At the WC level, RuNiCuAl (P4mm) shows a volume of 12.2 Å3/atom.

According to r2SCAN+D4, fcc Ca (Fm-3m) has a mean density of states in a window of roughly ±0.2 eV centred on E<sub>F</sub> of 1.150 states/eV per atom, a mean Fermi velocity ⟨v<sub>F</sub>⟩ of 4.548 10⁵ m/s, a G<sub>Hill</sub> of 9.70 GPa, an E<sub>VRH</sub> of 24.94 GPa, an elastic tensor component C<sub>11</sub> of 24.16 GPa and an elastic tensor component C<sub>12</sub> of 17.04 GPa. When it is measured, the shear modulus is 7.4 GPa (fcc), the Young's modulus is 20 GPa (fcc), the C11 is 28 GPa and the C12 is 16 GPa (single crystal).

At the GGA-PBE level, Ag3HBr2 (P-3m1) (remark: without LO-TO splitting) shows a top zone-centre optical mode of 477 1/cm.

At the PBE+U level, Rb<sub>3</sub>PtMnO<sub>4</sub> (Cmcm) shows a formation energy of -1.58 eV/atom.

According to LDA, PtNi<sub>3</sub>Si<sub>4</sub> (Pm) (at p = 7.5 GPa) has a mean density of states in a window of roughly ±0.2 eV centred on E<sub>F</sub> of 0.253 states/eV per atom.

At the SevenNet-l3i5 (machine-learned potential) level, Mo<sub>4</sub>AlS<sub>8</sub> (F-43m) (at p = 4.5 GPa) shows a volume of 17.3 Å3/atom. In the lab, Mo4AlS8 (F-43m) at ambient pressure shows a volume of 17.65 Å³/atom (diffraction).

At the HSE06@PBE level, NaLaZr<sub>2</sub>O<sub>6</sub> (Imm2) (uniaxial [010] strain of -1%) shows a computed minimum vertical band gap of 5.807 eV.

According to PET-OMat-S (machine-learned potential), Ga<sub>3</sub>Al<sub>3</sub>As<sub>5</sub>Sb (P3m1) has a formation energy of -0.34 eV/atom.

At the MS2 level, Mg<sub>5</sub>CdO<sub>6</sub> (C2/m) (ε<sub>biax</sub> = +1.5% in the (001) plane) shows a hole effective mass (harmonic mean over directions) of 1.302 m_e, an E<sub>strained</sub> − E<sub>unstrained</sub> of 4.577 meV/atom and a mean biaxial stress (tension positive) of 5.067 GPa.

At the GGA-PBEsol level, GaAlAs2 (Cm) (+1.6% uniaxial strain along [100]) shows a volume of 23.2 Å3/atom.

At the rSCAN level, KMgSb (P4/nmm) (remark: doubtful) shows a hole effective mass (harmonic mean over directions) of 0.559 m_e.

At the PET-MAD-S 1.6 (machine-learned potential) level, TlAlH<sub>4</sub> (I4/mcm) shows a lowest zone-center optical phonon frequency (negative if imaginary) of -357.6 1/cm.